DFT results

[HSE06 hybrid DFT] ordered MoSe1.5Te0.5 [P3m1]: calculated smallest direct gap = 1.552 eV [lab value: MoSe1.5Te0.5 (alloy, P63/mmc): optical gap = 1.42 eV (1 layer, photoluminescence peak)]
[vdW-DF-cx] 2H-MoTe2 [P63/mmc], +3.6% uniaxial strain along [1-100]: calculated smallest direct gap = 0.900 eV [lab value: MoTe2 (P63/mmc): smallest direct gap = 1.06 eV (roughly, as the A exciton's energy, at an unstated temperature, by spectroscopic ellipsometry, on exfoliated multilayer flakes)]
[HSE06@PBE] Al2Ga3InSb6 [Cm], -2.4% uniaxial strain along [010]: calculated smallest direct gap = 0.791 eV
[PBE0] Si5Sn [P3m1]: calculated smallest direct gap = 1.628 eV